Calculated properties

Calculations on Cs2LiScI6 [#225] with HSE yield a calculated minimum direct band gap of 3.23 eV.
Calculations on KCu2TaSe4 [#40] with r²SCAN+rVV10 yield a calculated minimum direct band gap of 1.86 eV.
With HSE, we obtain for RbInO2 [#166] a calculated minimum direct band gap of 3.82 eV, a mass per unit volume of 6.23 g/cm³ and a formation energy with respect to competing phases of -27 meV atom⁻¹.
In experiments on BaMoO4 (I41/a), the band gap is 4.43 eV (Urbach fit of absorption edge). With HSE, we obtain for scheelite-type barium molybdate [#88] a calculated minimum direct band gap of 5.59 eV.